* Cr3Si-type AlNb<sub>3</sub>, under uniaxial strain of -0.5% in the [001] direction: HISS calculated E<sub>gap</sub> 0.00 eV; vs measured: unstrained AlNb3 (Pm-3n): band gap 0 eV (a metal, no gap)
* ZrHfSbAs (space group P-3m1, trigonal): AM05 calculated E<sub>gap</sub> 0.00 eV